Calculated properties

formula & space group & method & calculated band gap [eV] & measured \\
\hline
TlGaTe2 (thallium gallium telluride) & I4/mcm, no. 140 & G0W0 with spin-orbit coupling & 1.2 & band gap = 1.2 eV (indirect) \\
KCuTe & P63/mmc & HSE06 & 1.6 & - \\
Li2Ca2P6O18·8H2O & P-1 & HSE06 & 7.4 & - \\
I2OSr2 & Ibam, no. 72 & HSE06 & 4.4 & - \\
full-Heusler Fe2SiTi & - & HSE06 & 1.9 & Fe2SiTi (full Heusler L2_1, Fm-3m): band gap = 0.4 eV (film, 300 K, optical absorption) \\
Ge4Hf4ScTa & P4/m, no. 83 & r2SCAN & 0.0 & - \\
B2Se4Sr & I422, no. 97 & HSE06+D3 & 2.5 & - \\
Ga2MgN4Sn & Pc, no. 7 & an optimally tuned hybrid with spin-orbit coupling & 2.8 & - \\